DFT results

r²SCAN predicts that MgEu3 in Immm has an E_f of -0.04 eV per atom.

GGA-PBE predicts that YB2Br in I4/mmm has an E_f of -0.84 eV per atom.

r²SCAN predicts that PdF3 in P42nm has an E_f of -1.45 eV per atom. Experimentally, Pd2F6 (R-3) has a formation enthalpy of -967.4 kJ/mol (298.15 K, fluorine bomb calorimetry).

r²SCAN predicts that Fe2MnS4 in Fd-3m has an E_f of -0.66 eV per atom.

r²SCAN predicts that Li2SiO3 in C2221 has an E_f of -2.70 eV per atom. Measurements on Li2SiO3 (orthorhombic, Cmc21) find a formation enthalpy of -1649.5 kJ/mol, or -2.8493 eV/atom (298.15 K).

r2SCAN+rVV10 gives Hg4O2BrF in P1 an E_f of -0.64 eV per atom.

GGA-PBE gives MgScSi in Pnma an E_f of -0.48 eV per atom.

PBE0 predicts that KBrF6 in R-3m has an E_f of -1.42 eV per atom.

r²SCAN gives CuBaGe2O6 in Ama2 an E_f of -1.90 eV per atom.

r2SCAN+U gives Na2Mn3As3O12 in C2/c an E_f of -1.86 eV per atom.

r2SCAN+rVV10 gives KAt in Pm-3m an E_f of -1.46 eV per atom.

r²SCAN predicts that CoCs4O2Te in I41/amd has an E_f of -1.25 eV per atom.

r2SCAN+rVV10 gives PdICl in P21/c an E_f of -0.45 eV per atom.

r²SCAN gives ScF3 in P6/mmm an E_f of -4.25 eV per atom. As measured, ScF3 (Pm-3m) has a formation enthalpy of -1629 kJ/mol (298.15 K, fluorine calorimetry).

r2SCAN+rVV10 predicts that CdTlICl2 in C2/c has an E_f of -1.11 eV per atom.

rev-vdW-DF2 predicts that Cd2TeSe in P3m1 has an E_f of -0.46 eV per atom.

r²SCAN gives HgPd2Gd in Fm-3m an E_f of -0.67 eV per atom.

r²SCAN gives V2EuRbO7 in R3 an E_f of -2.74 eV per atom.

GGA-PBE gives ordered Cs0.8Rb0.2Au in P4/m an E_f of -0.31 eV per atom.

r²SCAN predicts that VFeCoBe in R-3m has an E_f of -0.19 eV per atom.

r²SCAN gives Cd4GdLi4 in I4/mmm an E_f of -0.24 eV per atom.

r²SCAN gives MgCl2O8 in P-3 an E_f of -0.53 eV per atom. Experiment gives MgCl2O8 (P21/c) a formation enthalpy of -134.49 kcal/mol (solution calorimetry).

r2SCAN+rVV10 gives NiKO2 in Pmmn an E_f of -1.24 eV per atom.

r2SCAN+D4 predicts that IrAsTe in P213 has an E_f of -0.53 eV per atom.

GGA-PBE gives MnLi2Cl6 in P42/mnm an E_f of -1.28 eV per atom.

r2SCANh predicts that RuCa2H4 in I4/mmm has an E_f of -0.59 eV per atom.

r2SCAN+rVV10 gives P2O2Cl2F2 in P21/m an E_f of -1.87 eV per atom.

r2SCAN+rVV10 gives FeCoS4 in P21/c an E_f of -0.52 eV per atom.

r2SCAN+rVV10 gives Ta5C3Sb in P-3m1 an E_f of -0.61 eV per atom.

r2SCAN+rVV10 gives RbCd3As3 in Pm-3n an E_f of -0.19 eV per atom.

vdW-DF3-opt2 gives RaSbI in Pnma an E_f of -1.24 eV per atom.

rev-vdW-DF2 gives NdTe2Se in Cmcm an E_f of -1.17 eV per atom.